NaCaIrH6 [P4/nmm], +1.6% biaxial strain in the (001) plane by HSE06 hybrid DFT → calculated band gap 4.75 eV
Zn4HgMgTe6 [No. 156] by HSE06 hybrid DFT → heat of formation -0.61 eV atom⁻¹
LiMgLa2Co2Si4 [C222] by r2SCAN+rVV10 (remark: doubtful: it includes the strain energy of another functional's geometry) → heat of formation -0.49 eV atom⁻¹
β-tetrathiafulvalene (C6H4S4), 2 GPa by rVV10 → volume per atom 12.7 Å^3/atom; vs expt.: C6H4S4 (P-1) at ambient pressure: volume 14.46 Å³/atom (100 K, diffraction)